Simulation summary

| Formula | Symmetry | Case | Theory | Remark | Result | experiment |
|---|---|---|---|---|---|---|
| rhombohedral CdThNAs | R-3m, no. 166 | uniaxial [11-20] strain of +1.5% | SevenNet-0+D3(BJ) (machine-learned potential) | - | E_strain 1.131 meV atom⁻¹; uniaxial tensile stress (negative in compression) 1.182 GPa | - |
| trigonal InGaNBi | P3m1, no. 156 | - | r2SCAN | - | lowest zone-center optical phonon frequency (negative if imaginary) 30.80 1/cm | - |
| cubic ZnCdNa2F6 | Fm-3m, no. 225 | - | HSE06 | - | theoretical density 3.814 g/cm^3; nearest-neighbor distance averaged over all atoms 2.216 Å; a 8.379 Å; mean bond length between the Na site and its 12 nearest neighbours 2.964 Å | - |
| trigonal Sn2S3Te | P3m1, no. 156 | - | LDA | - | lowest zone-center optical phonon frequency (negative if imaginary) 26.56 1/cm | - |
| MgCd3SeTe3 | P3m1 | +1.5% uniaxial strain along [11-20] | LDA | - | volume 31 Å3/atom | - |
| hexagonal PbKSb | P63mc, no. 186 | - | PET-MAD-S 1.6+D3(BJ) (machine-learned potential) | - | formation energy -0.5 eV per atom | - |
| La2Au2SbP | P3m1 | - | PET-OMat-S (machine-learned potential) | without LO-TO splitting | ω_max(Γ) 194 1/cm | - |
| wurtzite MgSe | P63mc | +3.6% biaxial strain in the (11-20) plane | r²SCAN-L | - | calculated band gap 2.8 eV | unstrained MgSe (zinc blende, F-43m): band gap 4.05 eV (300 K) |
| tetragonal Au2TiNb2 | I4/mmm, no. 139 | keeping the Nb2VAu2 lattice | r2SCAN | - | density of states N(E) averaged over approximately E_F ± 0.2 eV 0.845 states/eV per atom; polarization-averaged intraband plasma energy 4.397 eV; bare in-plane plasma frequency ω_p,ab 4.904 eV; intraband plasma energy for polarisation parallel to the c axis 3.146 eV; orientationally averaged ρλ figure of merit 10.39 10⁻¹⁶ Ω m²; ab-plane ρ × λ 8.421 10⁻¹⁶ Ω m² | - |
| tetragonal Pb2ZrBaO6 | P4mm, no. 99 | - | r2SCAN | doubtful: two programs disagree under PBEsol | harmonic average of the effective mass of holes over crystal directions 0.778 m₀ | - |
| monoclinic CdCu2GeS3Se | Cm, no. 8 | - | r2SCAN | - | harmonic average of the effective mass of holes over crystal directions 0.304 m₀; maximum zone-centre vibrational frequency of the computational cell 363.8 1/cm | - |
| hexagonal Al3Zn2IrY3 | P-62m, no. 189 | - | PBEsol | without LO-TO splitting | ω_max(Γ) 315 1/cm | - |
| monoclinic strontium scandate | P21/m, no. 11 | - | AM05 | - | volume 14 Å3/atom | - |
| PtPd2Ga | P4/mmm | - | r²SCAN-L | - | formation energy -0.4 eV per atom | - |
| fluorite-type lanthanum dihydride | Fm-3m, no. 225 | - | HISS | - | volume 15 Å3/atom | volume 15.09 Å³/atom (diffraction) |
| cubic ZnCuYCa | F-43m, no. 216 | - | PBEsol | - | density of states N(E) averaged over approximately E_F ± 0.2 eV 0.622 states/eV per atom; mean carrier speed at the Fermi energy 4.670 10⁵ m/s; G_VRH 30.32 GPa; VRH-averaged elastic modulus E 77.24 GPa; single-crystal elastic constant C11 88.11 GPa; single-crystal elastic constant C12 41.35 GPa | - |